Within r²SCAN, stannite Cu2SiTe4Zn [I-42m] is found to have a ρ_calc of 5.71 g/cm^3, a formation energy with respect to competing phases of 12 meV/atom and a cohesive energy of 3.10 eV atom⁻¹. Experiment gives Cu2SiTe4Zn (I-42m) a density of 5.77 g/cm³ (stannite, 300 K, X-ray).

Ga2Nb3 [P4/mbm] was studied in r2SCAN with the coupling to phonons, where its γ (r2SCAN, with SOC correction if any) equals 5.35 mJ/(mol K²).

AlFe3Mn4 [Immm] was studied in r²SCAN, where its mean atomic volume equals 12.7 A^3/atom.

GaNb3Si [Cmmm] was studied in r²SCAN, where its mean atomic volume equals 16.3 A^3/atom.

Within r²SCAN, α-dicobalt silicide is found to have a mean atomic volume of 10.4 A^3/atom. Experimentally, it has a volume of 10.89 Å³/atom (diffraction).

BeO3Zn2 [Cmc2_1] (temperature: 600, bands: hse06, carriers: electrons, doping: 19) was studied in phonons at Γ and the response to a field (r2SCAN+rVV10), where its static dielectric constant εs (AMSET input) equals 8.5 and its effective energy of the polar optical phonons equals 78 meV.

Within r2SCAN+rVV10, with independent particles, 1T-titanium(IV) selenide is found to have a film extinction coefficient at 365 nm of 1.61 and a Re(ñ) of the film at 365 nm of 3.21.

Within r²SCAN, Mn3Ni5 [Cmmm] is found to have a net magnetic moment μ of 0.74 μ_B/atom.

N5Zr8 [P-4m2] was studied in r²SCAN, where its principal plasma energy ratio ħω_p,mid/ħω_p,max equals 0.73, its solar-weighted absorptance of a planar surface equals 41 %, its visible light transmittance of a film 10 nm thick equals 28 %, its negative of the ratio of the real to the imaginary part of the permittivity at 633 nm equals 0.20, its optical reflectance for 633 nm light equals 55 % and its reflectance difference between polarizations at 633 nm equals 4 points.

CaCr2O9P2 [Pnma] was studied in r2SCAN+U (remark: the magnetic order is undecided), where its largest local moment equals 2.49 μ_B, its spontaneous magnetization equals 0.43 T and its energy advantage of parallel spin alignment over the best alternative arrangement equals 0.0 meV per magnetic atom.

Within r²SCAN, Ga3Ho2Si [Pmm2] is found to have a G of 68 GPa and a tensile modulus of 163 GPa.

Ta3Te2 [I4/mmm] was studied in optB86b-vdW, where its ρ_calc equals 11.87 g/cm^3, its formation energy with respect to competing phases equals 4 meV/atom and its N(EF) equals 0.50 per eV per atom.